Crystal & Space group & Case & Method & Remark & Result & measured \\
\hline
α-ThSi2-type lanthanum disilicide & - & structure relaxed at the r²SCAN level & hybrid DFT (HSE06) & - & calculated band gap 0.00 eV & band gap 0 eV (tetragonal, a metal, no gap) \\
ThCr2Si2-type BaPd$_2$As$_2$ & - & - & BLYP & - & volume 24.2 Å³ per atom & - \\
rhombohedral bismuth selenide & - & - & rVV10 & - & elastic constant C33 44.4 GPa; elastic constant C44 23.0 GPa; elastic constant C66 28.4 GPa & - \\
ruthenium dioxide (RuO$_2$) & Pa$\bar{3}$ & - & SCAN & - & formation energy -1.17 eV per atom & RuO2 (P42/mnm): formation enthalpy -313.5 kJ/mol (298.15 K, solid-electrolyte emf with measured heat capacities) \\
mullite-type BiMn$_2$O$_5$ & - & - & r2SCAN, with HSE06's ε∞ & - & static dielectric constant 26.1 & - \\
orthorhombic YF3 & Pnma & - & vdW-DF2 & - & volume 12.9 Å³ per atom & volume 11.96 Å³/atom (diffraction) \\
thallium tetrathiophosphate (Tl$_3$PS$_4$) & Pnma & - & vdW-DF3-opt2 & - & lattice constant a 8.773 Å; lattice constant b 10.776 Å; lattice constant c 9.015 Å & a = 8.733, b = 10.849, c = 8.959 Å (diffraction, on the paper's own axes) \\
rhombohedral titanium trifluoride & R$\bar{3}$c & - & optB88-vdW & - & spin moment of Ti 0.72 μB & - \\
Ba$_2$GdInSe$_5$ & Cmc2$_1$ & - & PBE0 & - & formation energy -1.87 eV per atom & - \\
D022 TaPd$_3$ & - & - & B3LYP & - & lattice constant a 3.948 Å; lattice constant c 8.108 Å & a = 3.88, c = 7.978 Å (diffraction) \\
nine-layer rhombohedral barium ruthenate & - & - & revPBE & - & lattice constant a 5.845 Å; lattice constant c 22.037 Å & a = 5.75, c = 21.6 Å (9R, ceramic) \\
rock-salt neodymium nitride & - & - & DFT (r2SCAN) & - & lattice constant a 5.156 Å & a = 5.14 Å (NaCl type, structure type probable) \\
rock-salt manganese(II) oxide & - & - & PBE+U & - & highest phonon at Γ with LO-TO splitting 500 cm⁻¹; LO phonon at Γ 500 cm⁻¹ & zone-centre LO phonon 550 cm⁻¹ (rocksalt, 298 K, IR reflectance) \\
BaTiSi$_3$O$_9$ & P$\bar{6}$c2 & - & DFT (r2SCAN) & - & lattice constant a 6.653 Å; lattice constant c 9.797 Å & a = 6.64, c = 9.795 Å (benitoite) \\
GaMo$_4$S$_8$ & F$\bar{4}$3m & - & MS2 & - & volume 17.9 Å³ per atom & volume 17.77 Å³/atom (diffraction) \\
rhenium tetraboride (ReB$_4$) & P6$_3$/mmc & - & r2SCAN+rVV10, corrected for spin-orbit coupling & - & formation energy -0.19 eV per atom & - \\
β-lithium aluminide & - & - & r2SCANh & - & lattice constant a 6.332 Å & a = 6.33 Å (NaTl type, measured at 300 K, corrected to 10 K for thermal expansion) \\
Mn5Si3-type Zr5Si3 & P63/mcm & - & B3LYP & - & lattice constant a 8.041 Å; lattice constant c 5.617 Å & a = 7.886, c = 5.558 Å (Mn5Si3 type) \\
lithium lutetium fluoride (LiLuF$_4$) & I4$_1$/a & - & vdW-DF-cx & - & lattice constant a 5.152 Å; lattice constant c 10.542 Å & a = 5.126, c = 10.53 Å (scheelite, single crystal) \\
C15 ZrZn$_2$ & Fd$\bar{3}$m & - & vdW-DF3-opt2 & - & formation energy -0.31 eV per atom & formation enthalpy -148 kJ/mol (298 K) \\
L21-Ni$_2$TiAl & - & - & r2SCAN+rVV10 & - & spin moment of Ni 0.00 μB & - \\
DyFeO3 & Pnma & - & HSEsol & - & static dielectric constant 24.1 & static permittivity 24.2 (along b, 2 K, LCR meter at 27 kHz) \\
spinel CuV$_2$S$_4$ & - & - & vdW-DF3-opt2 & in its own antiferromagnetic order & magnetic moment 0.00 μB per atom & - \\
hcp Tc & P63/mmc & - & BEEF-vdW & - & isotropic shear modulus 132 GPa; isotropic Young's modulus 343 GPa; isotropic Poisson's ratio 0.302; elastic constant C11 470 GPa; elastic constant C12 221 GPa; elastic constant C13 169 GPa & shear modulus 123 GPa (hcp, polycrystal, 298 K), Young's modulus 328 GPa (hcp, polycrystal, 78 K), Poisson's ratio 0.31 (hcp) \\
TlHgCl3 & Pnma & - & vdW-DF3-opt2 & - & volume 27.2 Å³ per atom & - \\
rutile NiF2 & P42/mnm & - & DFT (PBE) & - & calculated band gap 1.35 eV & band gap 9.0 eV \\
CoNb2O6 & Pbcn & - & BLYP & - & electronic permittivity 7.14 & - \\
ThS & Fm-3m & - & revPBE & - & volume 23.6 Å³ per atom & volume 22.80 Å³/atom (diffraction) \\
scheelite lithium gadolinium fluoride & - & - & PBE+D3 & - & formation energy -3.75 eV per atom & - \\
La3Si2 & P4/mbm & - & vdW-DF-cx & - & volume 26.9 Å³ per atom & - \\
wurtzite copper hydride & - & - & BLYP & - & lattice constant a 2.911 Å; lattice constant c 4.709 Å & a = 2.893, c = 4.614 Å (wurtzite) \\
tetragonal europium orthovanadate & I4$_1$/amd & - & optB88-vdW & - & calculated band gap 0.00 eV & - \\